## orthorhombic BaLa2In2Se7 (space group Pbam, no. 55), cell and ions relaxed in r2SCAN+rVV10
G₀W₀@r²SCAN results
theoretical band gap: 1.88 eV

## monoclinic RbBiGeS4 (space group P21/c, no. 14)
HSE06+D3 results
theoretical band gap: 2.54 eV
measured: RbBiGeS4 (monoclinic): band gap 2.23 eV

## tetragonal BaWO4, single point on the r2SCAN geometry
DD-r²SCANH with spin-orbit coupling results
theoretical band gap: 7.86 eV

## orthorhombic BiSeI (space group Pnma, no. 62), cell and ions relaxed in r2SCAN+rVV10
an optimally tuned hybrid with spin-orbit coupling results
theoretical band gap: 1.65 eV
measured: optical gap 1.28 eV (optical absorption)

## trigonal Ba3Bi2TeO9 (space group P-3c1, no. 165), single point on the r2SCAN geometry
hybrid DFT (HSE06) results
theoretical band gap: 3.11 eV

## orthorhombic SmBiW2O9 (space group Pnma, no. 62)
r²SCANh results
remark: 4f levels left out
theoretical band gap: 4.35 eV

## monoclinic CdP4 (space group P21/c, no. 14), single point on the r2SCAN geometry
DD-RSH-CAM with spin-orbit coupling results
theoretical band gap: 0.99 eV
measured: band gap 0.91 eV

## ilmenite NaBiO3 (space group R-3)
optB88-vdW results
theoretical band gap: 1.08 eV
measured: band gap 2.53 eV

## orthorhombic Sr2Bi2O5 (space group Pnma, no. 62), single point on the r2SCAN geometry
DD-RSH-CAM with spin-orbit coupling results
theoretical band gap: 4.02 eV

## CaNb2O6 (space group Pbcn), on the r2SCAN structure
r²SCAN with spin-orbit coupling results
theoretical band gap: 4.22 eV

## monoclinic Na2In2GeSe6 (space group Cc, no. 9)
HSEsol results
theoretical band gap: 2.41 eV
measured: band gap 2.47 eV (powder, UV-vis-NIR diffuse reflectance)

## Li2ZnSnSe4 (space group Pc), on the r2SCAN structure
hybrid DFT (HSE06) results
theoretical band gap: 2.56 eV
measured: band gap 2.0 eV (monoclinic)

## Mg2GeSe4 (space group Pnma), on the r2SCAN structure
hybrid DFT (HSE06) results
theoretical band gap: 2.44 eV
measured: band gap 2.02 eV (orthorhombic, single crystal)

## demicheleite-(Cl) (BiSCl) (space group Pnma), on the r2SCAN+rVV10 structure
QSGW with the vertex results
theoretical band gap: 2.97 eV
measured: band gap 1.89 eV (experimental value quoted from Springer Materials)

## triclinic NbI5 (space group P-1, no. 2), cell and ions relaxed in r2SCAN+rVV10
PBE0 results
theoretical band gap: 1.95 eV
measured: NbI5 (phase not stated): band gap 1.0 eV

## monoclinic Zn2MoO4(SeO3) (space group P21, no. 4), single point on the r2SCAN geometry
evGW0 results
theoretical band gap: 6.68 eV